Simulation summary

* niobium vanadium oxide NbVO<sub>5</sub> [P4/n], copper in an interstitial position: SCAN (remark: in a cell of 28 atoms) single-atom copper binding energy in the host -0.94 eV, excess volume of the cell with one added Cu atom over the pristine cell 10.1 Å3
* zinc gallium sulfide Zn<sub>2</sub>Ga<sub>2</sub>S<sub>5</sub> [C2], phosphorus at the sulfur position: r2SCAN, against HSE06's band edges donor transition level below the conduction band minimum 2.72 eV, acceptor energy level E<sub>A</sub> measured from the top of the valence band 1.48 eV, deepest defect energy level (above the VBM or below the CBM, whichever is closer) 1.48 eV, acceptor-related emission peak energy 1.27 eV, classical energy barrier to non-radiative capture at the defect 0.68 eV
* cesium chromate [Pnma]: r2SCAN+U mean atomic volume 21.3 Å³/atom; vs lab value: volume 20.71 Å³/atom (diffraction)
* F6 K1 La3 S2(001) [P4mm]: r²SCAN (remark: may be polar) E<sub>surf</sub> 0.58 J m-2
* Cd1 P2 Se3 [P3]: r2SCANh calculated minimum direct energy gap 2.62 eV, density ρ 3.81 g cm⁻³, signed distance to the hull of all other phases (positive above) 30 meV per atom
* Ag14 O37 Sb12 [P1]: r²SCAN mean atomic volume 13.4 Å³/atom
* Os2SbP7 [P1]: r2SCAN+rVV10 K<sub>0</sub> 135 GPa
* Br1 F2 In1 [Imma]: r2SCAN+rVV10 magnetic moment per atom 0.00 μB per atom